rVV10 gives XeC₂O₄F₂ (space group #12) (pressure: 3 GPa) (remark: doubtful) an orientationally averaged effective hole mass (harmonic average) of 3.023 mₑ.
r2SCANh gives Pb₃STeSe (space group #12) (-2.4% isotropic strain within the (100) plane) a cell volume per atom of 29.4 A^3/atom.
GW (G0W0@LDA) gives rock-salt NaF (space group Fm-3m) a calculated minimum direct band gap of 11.10 eV. Measurements on it find a band gap of 11.5 eV.
PET-OMat-S (machine-learned potential) predicts that Sn₄ZnNi₂ (space group #166) (remark: without LO-TO splitting) has a highest-frequency Γ mode without LO–TO splitting of 202 cm⁻¹.
TASK predicts that GaB₂N₂Sb (space group #42) has an electronic density of states near the Fermi level (within about 0.2 eV) of 0.154 states/eV per atom.
SevenNet-0 (machine-learned potential) gives BAl₂Sb₂As (space group #156) (remark: without LO-TO splitting) a highest-frequency Γ mode without LO–TO splitting of 540 cm⁻¹.
r²SCAN predicts that Cu₂SrO₃ (space group #65) has a cell length a of 3.932 Å, a unit-cell edge length b of 11.50 Å, a unit-cell edge length c of 3.516 Å, a theoretical density of 5.486 g/cc, an average nearest-neighbor distance of 2.019 Å and a shortest O nearest-neighbour distance of 1.895 Å. In experiments on it, a = 3.93 Å (290 K, powder X-ray diffraction, on the paper's own axes).
GGA-PBEsol predicts that La2Rh2SiGeN2 (space group Imma) (at 5 GPa) has a calculated band-gap energy of 0.00 eV.
r²SCAN predicts that Zr2Mn3In (space group R-3m) (at 5 GPa) has a cell length a of 4.920 Å, a unit-cell edge length c of 13.27 Å, a theoretical density of 8.279 g/cc, an average nearest-neighbor distance of 2.626 Å and a mean distance between the indium site and the 6 closest atoms of 2.628 Å.
CHGNet 0.3.0 (machine-learned potential) gives YbI2 (space group Pnma) a bulk modulus K of 13 GPa.
r²SCAN predicts that AlNb₃ZrN₅ (space group #44) (at the lattice parameters of ZrNb₃CrN₅) has a calculated band-gap energy of 0.00 eV.
PET-OMat-S+D3(BJ) (machine-learned potential) predicts that ordered Mg₀.₅Cd₀.₅S₀.₈₇₅Se₀.₁₂₅ (space group #156) has a cell volume per atom of 24.2 A^3/atom.